| crystal | space group | system | lab value | method | remark | result |
|---|---|---|---|---|---|---|
| Zn2MgN2 | P-3m1 | - | - | r²SCAN | - | calculated density 5.60 g/cc; signed distance to the hull of all other phases (positive above) 30 meV per atom; atomization energy per atom 3.17 eV/atom |
| MoCa3O6 | R-3 | - | - | r²SCAN, at 300 K with vibrations | - | phonon-corrected volume V at 300 K from the r2SCAN meta-GGA 13.95 Å^3/atom |
| NiMg3O4 | Pm-3m | temperature: 600, mass of: Ni, mass: 24.3 | - | Boltzmann equation in r²SCAN+U, with Ni's mass set to 24.3 | without scattering by spins | r2SCAN+U Boltzmann-transport lattice thermal conductivity κ_lat at 600 K, averaged over x, y and z, with the mass of one element artificially changed 26.12 W/(m·K); largest principal value of the r2SCAN+U BTE lattice thermal conductivity tensor at 600 K after mass substitution on one element 26.12 W/(m·K); lowest directional κ_L at 600 K (r2SCAN+U, phonon BTE, one element's mass altered) 26.12 W/(m·K); ratio of highest to lowest directional lattice thermal conductivity at 600 K from the Boltzmann transport equation with r2SCAN+U and a modified atomic mass for one element 1.00; average isotopically pure lattice thermal conductivity at 600 K (BTE, r2SCAN+U, atomic mass of one element modified) 27.08 W/(m·K); κ_L along a at 600 K (r2SCAN+U BTE, one element's mass changed) 26.12 W/(m·K) |
| W3P | I-42m | - | - | r²SCAN | - | bulk modulus B_0 309 GPa |
| Sr5Si2P | I4/mcm | - | - | r²SCAN | - | bulk modulus B_0 37 GPa |
| Cd2Ag3 | Fdd2 | - | - | r²SCAN | - | average volume per atom 18.5 Å^3/atom |
| CrAlMgS4 | Imma | - | - | HSE06 | - | calculated smallest valence-to-conduction band separation at the same k-point 3.03 eV |
| CdGeO3 | C2/c | - | - | r²SCAN with independent particles and HSE06's gap, at 589 nm | - | birefringence Δn at 589 nm for a photon energy below the direct gap 0.040; refractive index at 589 nm (for photon energies below the direct gap) 1.89 |
| Mn3O2F4 | P4_2/mnm | - | - | r²SCAN+U | - | calculated energy band gap 1.79 eV |
| Bi2SnPd6 | Pnma | wavelength: 633, thickness: 10 | - | r²SCAN+rVV10 | - | minimum ħω_p over polarizations 3.22 eV; principal plasma energy ratio ħω_p,mid/ħω_p,max 0.95; 633 nm reflectivity 60 %; −ε_1/ε_2 at 633 nm 0.31; L* value 80; CIE a* 0.00 |
| AgInSnS4 | P4122 | - | - | HSE06 | - | calculated energy band gap 1.69 eV |
| Ag2GaAlS4 | I-4 | - | - | PBEsol, with HSE06's band energies | - | acoustic-phonon resistivity share ρ_ac/ρ for electrons (nearest 5%) 5 %; electron momentum scattering time 47 fs; μ_n from full matrix elements, maximum over axes 370 cm²/Vs; magnitude of the Seebeck coefficient at an electron concentration of 10¹⁸ cm⁻³ in that model 260 uV/K; conduction-band density-of-states mass from the HSE06 band structure 0.22 m0; in-plane (basal) mobility of electrons in a uniaxial crystal 360 cm²/Vs |
| Zn2SiO4-III | Pnma | - | Zn2SiO4 (R-3): volume = 12.42 Å³/atom (diffraction) | r²SCAN | - | average volume per atom 12.4 Å^3/atom |
| Ag2HgSiSe4 | I-42m | - | - | r²SCAN+rVV10 with the gap of HSE06, with independent particles | - | max. principal RI (λ = 1550 nm) 2.99 |
| Al2GeO5 | Cmcm | - | - | r²SCAN | - | E_form -2.70 eV/atom |
| Sb2Te2S | R-3m | - | - | r²SCAN+rVV10 | - | bulk modulus B_0 32 GPa |